* Ca3La2Co6 in R-3m: a learned potential, on a structure that the potential relaxed and DFT didn't V_MLIP (MLIP-relaxed geometry, not DFT-relaxed) 23.59 A^3/atom, MLFF formation energy E_form of the MLFF-optimised structure without DFT re-optimisation 0.023 eV/atom, ML-potential decomposition energy (negative if stable, structure relaxed by the potential and not by DFT) 54 meV atom⁻¹
* KLaTa2O7 in Amm2: a learned potential, on a structure that the potential relaxed and DFT didn't V_MLIP (MLIP-relaxed geometry, not DFT-relaxed) 15.03 A^3/atom, MLFF formation energy E_form of the MLFF-optimised structure without DFT re-optimisation -3.236 eV/atom, ML-potential decomposition energy (negative if stable, structure relaxed by the potential and not by DFT) 45 meV atom⁻¹
* AuTiMo2N4 in R-3m: a learned potential, on a structure that the potential relaxed and DFT didn't V_MLIP (MLIP-relaxed geometry, not DFT-relaxed) 10.66 A^3/atom, MLFF formation energy E_form of the MLFF-optimised structure without DFT re-optimisation -0.534 eV/atom, ML-potential decomposition energy (negative if stable, structure relaxed by the potential and not by DFT) 185 meV atom⁻¹
* GdAl7TaNb7O32 in Pm: a learned potential, on a structure that the potential relaxed and DFT didn't V_MLIP (MLIP-relaxed geometry, not DFT-relaxed) 12.11 A^3/atom, MLFF formation energy E_form of the MLFF-optimised structure without DFT re-optimisation -3.120 eV/atom, ML-potential decomposition energy (negative if stable, structure relaxed by the potential and not by DFT) 67 meV atom⁻¹
* PbCuO2 in P4/nmm: a learned potential, on a structure that the potential relaxed and DFT didn't V_MLIP (MLIP-relaxed geometry, not DFT-relaxed) 14.31 A^3/atom, MLFF formation energy E_form of the MLFF-optimised structure without DFT re-optimisation -0.788 eV/atom, ML-potential decomposition energy (negative if stable, structure relaxed by the potential and not by DFT) 160 meV atom⁻¹
* Nb4ON4 in I4/m: a learned potential, on a structure that the potential relaxed and DFT didn't V_MLIP (MLIP-relaxed geometry, not DFT-relaxed) 10.98 A^3/atom, MLFF formation energy E_form of the MLFF-optimised structure without DFT re-optimisation -1.366 eV/atom, ML-potential decomposition energy (negative if stable, structure relaxed by the potential and not by DFT) 112 meV atom⁻¹
* AlW3N6 in P63/mcm: a learned potential, on a structure that the potential relaxed and DFT didn't V_MLIP (MLIP-relaxed geometry, not DFT-relaxed) 10.81 A^3/atom, MLFF formation energy E_form of the MLFF-optimised structure without DFT re-optimisation -0.296 eV/atom, ML-potential decomposition energy (negative if stable, structure relaxed by the potential and not by DFT) 313 meV atom⁻¹
* Zr2S in I4/mmm: a learned potential, on a structure that the potential relaxed and DFT didn't V_MLIP (MLIP-relaxed geometry, not DFT-relaxed) 17.66 A^3/atom, MLFF formation energy E_form of the MLFF-optimised structure without DFT re-optimisation -0.960 eV/atom, ML-potential decomposition energy (negative if stable, structure relaxed by the potential and not by DFT) 306 meV atom⁻¹
* Ca4Pd3Si in Im-3m: a learned potential, on a structure that the potential relaxed and DFT didn't V_MLIP (MLIP-relaxed geometry, not DFT-relaxed) 21.70 A^3/atom, MLFF formation energy E_form of the MLFF-optimised structure without DFT re-optimisation -0.528 eV/atom, ML-potential decomposition energy (negative if stable, structure relaxed by the potential and not by DFT) 163 meV atom⁻¹
* Na3GaO4 in P-1: a learned potential, on a structure that the potential relaxed and DFT didn't V_MLIP (MLIP-relaxed geometry, not DFT-relaxed) 13.55 A^3/atom, MLFF formation energy E_form of the MLFF-optimised structure without DFT re-optimisation -1.628 eV/atom, ML-potential decomposition energy (negative if stable, structure relaxed by the potential and not by DFT) 115 meV atom⁻¹
* Ca7La16BeSn8O48 in P1: a learned potential, on a structure that the potential relaxed and DFT didn't V_MLIP (MLIP-relaxed geometry, not DFT-relaxed) 14.08 A^3/atom, MLFF formation energy E_form of the MLFF-optimised structure without DFT re-optimisation -3.160 eV/atom, ML-potential decomposition energy (negative if stable, structure relaxed by the potential and not by DFT) 53 meV atom⁻¹
* Ca4ZrGe3 in P-31m: a learned potential, on a structure that the potential relaxed and DFT didn't V_MLIP (MLIP-relaxed geometry, not DFT-relaxed) 25.58 A^3/atom, MLFF formation energy E_form of the MLFF-optimised structure without DFT re-optimisation -0.580 eV/atom, ML-potential decomposition energy (negative if stable, structure relaxed by the potential and not by DFT) 132 meV atom⁻¹
* ZnAu2SiTe4 in I-42m: a learned potential, on a structure that the potential relaxed and DFT didn't V_MLIP (MLIP-relaxed geometry, not DFT-relaxed) 28.38 A^3/atom, MLFF formation energy E_form of the MLFF-optimised structure without DFT re-optimisation -0.085 eV/atom, ML-potential decomposition energy (negative if stable, structure relaxed by the potential and not by DFT) 104 meV atom⁻¹
* Ni3Ir2Be4Si2 in Immm: a learned potential, on a structure that the potential relaxed and DFT didn't V_MLIP (MLIP-relaxed geometry, not DFT-relaxed) 10.73 A^3/atom, MLFF formation energy E_form of the MLFF-optimised structure without DFT re-optimisation -0.496 eV/atom, ML-potential decomposition energy (negative if stable, structure relaxed by the potential and not by DFT) 77 meV atom⁻¹
* Cu17S8 in P1: a learned potential, on a structure that the potential relaxed and DFT didn't V_MLIP (MLIP-relaxed geometry, not DFT-relaxed) 14.80 A^3/atom, MLFF formation energy E_form of the MLFF-optimised structure without DFT re-optimisation -0.168 eV/atom, ML-potential decomposition energy (negative if stable, structure relaxed by the potential and not by DFT) 64 meV atom⁻¹
* LiY2BiO6 in P21/c: a learned potential, on a structure that the potential relaxed and DFT didn't V_MLIP (MLIP-relaxed geometry, not DFT-relaxed) 12.40 A^3/atom, MLFF formation energy E_form of the MLFF-optimised structure without DFT re-optimisation -2.656 eV/atom, ML-potential decomposition energy (negative if stable, structure relaxed by the potential and not by DFT) 50 meV atom⁻¹
* CoZn2 in Fd-3m: a learned potential, on a structure that the potential relaxed and DFT didn't V_MLIP (MLIP-relaxed geometry, not DFT-relaxed) 13.21 A^3/atom, MLFF formation energy E_form of the MLFF-optimised structure without DFT re-optimisation 0.004 eV/atom, ML-potential decomposition energy (negative if stable, structure relaxed by the potential and not by DFT) 104 meV atom⁻¹
* KCaSc4Au6Ge6 in P3: a learned potential, on a structure that the potential relaxed and DFT didn't V_MLIP (MLIP-relaxed geometry, not DFT-relaxed) 19.40 A^3/atom, MLFF formation energy E_form of the MLFF-optimised structure without DFT re-optimisation -0.573 eV/atom, ML-potential decomposition energy (negative if stable, structure relaxed by the potential and not by DFT) 90 meV atom⁻¹
* SrZn2BeO4 in P3121: a learned potential, on a structure that the potential relaxed and DFT didn't V_MLIP (MLIP-relaxed geometry, not DFT-relaxed) 11.39 A^3/atom, MLFF formation energy E_form of the MLFF-optimised structure without DFT re-optimisation -2.387 eV/atom, ML-potential decomposition energy (negative if stable, structure relaxed by the potential and not by DFT) 71 meV atom⁻¹
* ScPd2Al2 in P4/mbm: a learned potential, on a structure that the potential relaxed and DFT didn't V_MLIP (MLIP-relaxed geometry, not DFT-relaxed) 15.91 A^3/atom, MLFF formation energy E_form of the MLFF-optimised structure without DFT re-optimisation -0.795 eV/atom, ML-potential decomposition energy (negative if stable, structure relaxed by the potential and not by DFT) 127 meV atom⁻¹
* Zr2BeB3 in R-3: a learned potential, on a structure that the potential relaxed and DFT didn't V_MLIP (MLIP-relaxed geometry, not DFT-relaxed) 10.78 A^3/atom, MLFF formation energy E_form of the MLFF-optimised structure without DFT re-optimisation -0.872 eV/atom, ML-potential decomposition energy (negative if stable, structure relaxed by the potential and not by DFT) 8 meV atom⁻¹
* NaMoAs in R-3: a learned potential, on a structure that the potential relaxed and DFT didn't V_MLIP (MLIP-relaxed geometry, not DFT-relaxed) 20.89 A^3/atom, MLFF formation energy E_form of the MLFF-optimised structure without DFT re-optimisation -0.318 eV/atom, ML-potential decomposition energy (negative if stable, structure relaxed by the potential and not by DFT) 67 meV atom⁻¹
* Ba4Nd4Cd4HI in I-4: a learned potential, on a structure that the potential relaxed and DFT didn't V_MLIP (MLIP-relaxed geometry, not DFT-relaxed) 35.85 A^3/atom, MLFF formation energy E_form of the MLFF-optimised structure without DFT re-optimisation -0.386 eV/atom, ML-potential decomposition energy (negative if stable, structure relaxed by the potential and not by DFT) 117 meV atom⁻¹
* Cu23HgAs7TeS32 in P-42m: a learned potential, on a structure that the potential relaxed and DFT didn't V_MLIP (MLIP-relaxed geometry, not DFT-relaxed) 18.49 A^3/atom, MLFF formation energy E_form of the MLFF-optimised structure without DFT re-optimisation -0.253 eV/atom, ML-potential decomposition energy (negative if stable, structure relaxed by the potential and not by DFT) 32 meV atom⁻¹
* Y2CuN in P4/nmm: a learned potential, on a structure that the potential relaxed and DFT didn't V_MLIP (MLIP-relaxed geometry, not DFT-relaxed) 18.27 A^3/atom, MLFF formation energy E_form of the MLFF-optimised structure without DFT re-optimisation -0.835 eV/atom, ML-potential decomposition energy (negative if stable, structure relaxed by the potential and not by DFT) 252 meV atom⁻¹
* CuO2 in Pbca: a learned potential, on a structure that the potential relaxed and DFT didn't V_MLIP (MLIP-relaxed geometry, not DFT-relaxed) 9.18 A^3/atom, MLFF formation energy E_form of the MLFF-optimised structure without DFT re-optimisation -0.360 eV/atom, ML-potential decomposition energy (negative if stable, structure relaxed by the potential and not by DFT) 169 meV atom⁻¹; vs experiment: CuO2 (Fmmm): volume = 18.93 Å³/atom (diffraction)
* Ca7GdOF15 in Pm: a learned potential, on a structure that the potential relaxed and DFT didn't V_MLIP (MLIP-relaxed geometry, not DFT-relaxed) 12.40 A^3/atom, MLFF formation energy E_form of the MLFF-optimised structure without DFT re-optimisation -4.174 eV/atom, ML-potential decomposition energy (negative if stable, structure relaxed by the potential and not by DFT) 75 meV atom⁻¹
* Sr7Cu24PdO32 in Pmm2: a learned potential, on a structure that the potential relaxed and DFT didn't V_MLIP (MLIP-relaxed geometry, not DFT-relaxed) 13.14 A^3/atom, MLFF formation energy E_form of the MLFF-optimised structure without DFT re-optimisation -1.218 eV/atom, ML-potential decomposition energy (negative if stable, structure relaxed by the potential and not by DFT) 74 meV atom⁻¹
* BaGe2Bi in R-3m: a learned potential, on a structure that the potential relaxed and DFT didn't V_MLIP (MLIP-relaxed geometry, not DFT-relaxed) 28.15 A^3/atom, MLFF formation energy E_form of the MLFF-optimised structure without DFT re-optimisation -0.426 eV/atom, ML-potential decomposition energy (negative if stable, structure relaxed by the potential and not by DFT) 103 meV atom⁻¹
* CsSc4Fe2Te2 in P4/mmm: a learned potential, on a structure that the potential relaxed and DFT didn't V_MLIP (MLIP-relaxed geometry, not DFT-relaxed) 25.31 A^3/atom, MLFF formation energy E_form of the MLFF-optimised structure without DFT re-optimisation -0.675 eV/atom, ML-potential decomposition energy (negative if stable, structure relaxed by the potential and not by DFT) 56 meV atom⁻¹
* Cd8Zn23InNTe31 in P1: a learned potential, on a structure that the potential relaxed and DFT didn't V_MLIP (MLIP-relaxed geometry, not DFT-relaxed) 28.96 A^3/atom, MLFF formation energy E_form of the MLFF-optimised structure without DFT re-optimisation -0.531 eV/atom, ML-potential decomposition energy (negative if stable, structure relaxed by the potential and not by DFT) 26 meV atom⁻¹
* LuCo2Sn in Fm-3m: a learned potential, on a structure that the potential relaxed and DFT didn't V_MLIP (MLIP-relaxed geometry, not DFT-relaxed) 15.70 A^3/atom, MLFF formation energy E_form of the MLFF-optimised structure without DFT re-optimisation -0.363 eV/atom, ML-potential decomposition energy (negative if stable, structure relaxed by the potential and not by DFT) 53 meV atom⁻¹